Computed values

With r²SCAN+rVV10, we obtain for TaRuSi (Ima2) an average volume per atom of 14.4 Å^3/atom.
Calculations on calcium copper oxide (CaCu2O2) (I4_1/amd) with r²SCAN+U+rVV10 yield an average volume per atom of 12.7 Å^3/atom.
With r²SCAN+rVV10, we obtain for silver hexafluorotantalate (Fm-3m) an average volume per atom of 20.3 Å^3/atom. Measurements on AgTaF6 (P42/mcm) find a volume of 14.98 Å³/atom (diffraction).
With r²SCAN, we obtain for bismuth (P6/mmm) an average volume per atom of 33.1 Å^3/atom. When Bi (R-3m) is measured, the volume is 35.38 Å³/atom (diffraction).
Calculations on B20 chromium monosilicide with r²SCAN yield an average volume per atom of 12.3 Å^3/atom. In the lab, CrSi (P213) shows a volume of 12.33 Å³/atom (diffraction).
With r²SCAN, we obtain for potassium tantalum oxide (K2Ta15O32) (R-3) an average volume per atom of 12.8 Å^3/atom.
Calculations on the Mn-Ni-Zn compound Mn15Ni16Zn (Fm-3m) with r²SCAN yield an average volume per atom of 12.4 Å^3/atom.
With r²SCAN, we obtain for Y2Ge2O7 (P21/m) an average volume per atom of 13.7 Å^3/atom. As measured, Y2Ge2O7 (P41212) has a volume of 13.02 Å³/atom (diffraction).
With r²SCAN, we obtain for β-potassium bismuth sulfide an average volume per atom of 27.3 Å^3/atom. Experimentally, KBiS2 (R-3m) has a volume of 27.18 Å³/atom (293 K, diffraction).
With r²SCAN+rVV10, we obtain for Sr3B2S6 (C2/c) an average volume per atom of 23.0 Å^3/atom. As measured, Sr3B2S6 (C2/c) has a volume of 23.05 Å³/atom (diffraction).
Calculations on Sc7SiS5 (Cmcm) with r²SCAN yield an average volume per atom of 18.5 Å^3/atom.
With HSE06+D3, we obtain for Ga4GeSb2Te (I-42m) an average volume per atom of 26.6 Å^3/atom.
With r²SCAN+rVV10, we obtain for CuSbTe (C2/m) an average volume per atom of 28.0 Å^3/atom.
Calculations on CsGaTe2 (I-42d) (no spin) with r²SCAN yield an average volume per atom of 40.1 Å^3/atom. Experiment gives CsGaTe2 (C2/c) a volume of 38.40 Å³/atom (diffraction).
With r²SCAN, we obtain for titanium chromium carbide (Ti2Cr2C3) (R-3m) an average volume per atom of 10.5 Å^3/atom.
With r²SCAN, we obtain for calcium molybdenum oxide (Ca2MoO5) (C2) an average volume per atom of 15.0 Å^3/atom.
With r²SCAN, we obtain for titanium silicide (Ti5Si4) (P4_12_12) an average volume per atom of 15.1 Å^3/atom.
With r²SCAN+rVV10, we obtain for La6Ge2SbTe3 (C2/m) an average volume per atom of 33.2 Å^3/atom.
With r²SCAN, we obtain for Hf3CuN (Cmcm) an average volume per atom of 15.8 Å^3/atom.
With r²SCAN, we obtain for cesium uranate (I4/mmm) an average volume per atom of 20.7 Å^3/atom.
With r²SCAN+rVV10, we obtain for LiAlGeTe4 (I-4) an average volume per atom of 31.0 Å^3/atom.
With r²SCAN, we obtain for RaSrV4N8 (P-31m) an average volume per atom of 14.9 Å^3/atom.
With HSE, we obtain for rubidium mercury tin sulfide (Rb2HgSnS4) (C2) an average volume per atom of 30.7 Å^3/atom.
With optB86b-vdW, we obtain for the Ba-Cu compound Ba4Cu (R-3m) an average volume per atom of 49.1 Å^3/atom.